{"formula": "RhMnP", "sg": "Pnma", "xc": "DFT-r2SCAN", "largest atomic moment [μB]": 3.56, "magnetisation [T]": 0.97, "size of the spin polarisation at Fermi level [%]": 20, "lead of parallel spins over the best other order [meV per magnetic atom]": 42.3, "observed": "RhMnP (P-62m): saturation moment per atom 1 μB (4.2 K, magnetization)"}
{"formula": "TiLi2GeO5", "sg": "Aem2", "xc": "DFT-r2SCAN", "formation energy [eV/atom]": -2.53}
{"formula": "Nb2CuLaO7", "sg": "P4/mmm", "xc": "DFT-r2SCAN", "formation energy [eV/atom]": -2.81}
{"formula": "W2BaLi2O8", "sg": "P-3", "xc": "an optimally tuned hybrid (PBE-based)", "tuned share of exact exchange at short range [%]": 31.3, "spread of the Wannier function that it's tuned on [Å²]": 3.28}
{"formula": "Os2Np", "sg": "Fd-3m", "xc": "DFT-r2SCAN", "magnetic moment [μB/atom]": 1.04, "observed": "saturation moment per atom 0.13 μB (0 K)"}
{"formula": "YFeSi", "sg": "P4/nmm", "xc": "DFT-r2SCAN", "largest atomic moment [μB]": 2.51, "size of the spin polarisation at Fermi level [%]": 22}
{"formula": "ZnBiF6", "sg": "R-3", "xc": "DFT-PBEsol", "density [g/cm³]": 4.75, "states at Fermi level [per eV per atom]": 0.20}
{"formula": "Pb3Ba", "sg": "R-3m", "xc": "r2SCAN+rVV10", "volume [Å³/atom]": 33.3}